## Mn3PtC in P-4m2, no. 115
r²SCAN results
net spin moment: 0.00 Bohr magnetons per atom

## Y2Sc5GaN8 in P4/mmm, no. 123, -1% biaxial strain in the (001) plane
PBEsol results
lattice strain perpendicular to the (001) planes: 0.606 %

## HgZnSe2 in P3m1, no. 156, at 1.5 GPa
r²SCAN results
change in cell volume: -2.524 %

## Ba2SrPbO in P4/mmm, no. 123, +1.2% biaxial strain in the (001) plane
PBE results
remark: doubtful
elastic strain energy: 1.713 meV/atom

## InTaCl8 in P2, no. 3
PBEsol results
remark: doubtful: it includes the strain energy of another functional's geometry
enthalpy of formation: -1.37 eV per atom

## HfWCSi in R3m, no. 160, -2% uniaxial strain along [1-100]
PBEsol results
V/N: 13.9 Å³ per atom

## TiMoRh3Co3 in P4mm, no. 99, +1.6% biaxial strain in the (001) plane
PBE results
electronic density of states near the Fermi level (within about 0.2 eV): 0.873 states/eV per atom

## Hf2Ti3B2C3 in Cm, no. 8, +0.5% biaxial strain in the (010) plane
PBE results
electronic density of states near the Fermi level (within about 0.2 eV): 0.310 states/eV per atom
elastic strain energy: 0.715 meV/atom
average in-plane normal stress (+ tensile, − compressive): 2.427 GPa

## MoSi2-type AlAu2
PET-OMat-S (machine-learned potential) results
remark: without LO-TO splitting
ω_max(Γ): 182 cm^-1

## Ti2CO in P-6m2, no. 187
MS2 results
electronic density of states near the Fermi level (within about 0.2 eV): 0.365 states/eV per atom
⟨vF⟩: 3.048 10⁵ m/s

## CaH12O6Br2 in P321, no. 150, -1% uniaxial strain along [0001]
PBEsol results
average electron effective mass: 0.40 m0

## HfW2TiO8 in P2/m, no. 10, -1.2% biaxial strain in the (001) plane
PBEsol results
V/N: 11.2 Å³ per atom

## CoIrRu2CuAl5 in Pm, no. 6
PBEsol results
average of the 8 shortest interatomic distances from the Ru site: 2.543 Å

## ZnGeN2 in P3m1
PBEsol results
V/N: 11.5 Å³ per atom
expt.: ZnGeN2 (Pna21): volume 11.40 Å³/atom (diffraction)

## TaNbP2 in P-3m1, no. 164
SevenNet-0 (machine-learned potential) results
lowest optical phonon frequency at Γ (imaginary shown as negative): 53.19 cm^-1

## CsLiAu2Cl6 in I-4m2, no. 119
r²SCAN results
V/N: 29.1 Å³ per atom

## ScAlN2 in R-3m, no. 166
GW (G₀W₀@PBEsol) results
computed lowest direct bandgap: 3.911 eV

## Cd6S3Se2Te in P31m, no. 157, -1.5% uniaxial strain along [1-100]
PBE results
V/N: 28.7 Å³ per atom

## ReNbS2Te2, sheet
PBE results
remark: doubtful
ionisation energy: 4.29 eV

## TiMoAl2 in Amm2
LDA (VWN) results
computed bandgap energy: 0.00 eV

## niobium oxyphosphate in Cc, no. 9
r²SCAN results
remark: doubtful: it includes the strain energy of another functional's geometry
enthalpy of formation: -2.40 eV per atom

## GeTiO4 in P-3m1, no. 164, P-3m1 order with 25% unlike pairs
PBEsol results
computed bandgap energy: 3.10 eV

## Fe3Co2Pt in P4/mmm, -0.75% biaxial strain in the (001) plane
PBEsol results
net spin moment: 1.92 Bohr magnetons per atom

## cadmium sulfide in P-6m2, no. 187
PBE+D3(BJ) results
density: 5.838 g/cm^3
mean nearest-neighbour distance: 2.747 Å
a-axis lattice constant: 3.726 Å
unit-cell edge length c: 3.418 Å
minimum distance from Cd to any other atom: 2.747 Å
expt.: CdS (wurtzite, P63mc): density 4.8261 g/cm³ (298 K, X-ray density)